According to TPSSh, CuMnO2 in P-1 (+2% uniaxial strain along [100]) has a highest spin magnetic moment among all atomic sites of 3.702 μB. Experimentally, unstrained CuMnO2 (triclinic, magnetically ordered, P-1) has an ordered moment of 3.05 μB (powder, for Mn, earlier neutron diffraction).
According to r²SCAN, Sb2O3 in P63mc (at 8 GPa) has a harmonic average of the effective mass of holes over crystal directions of 0.876 m0.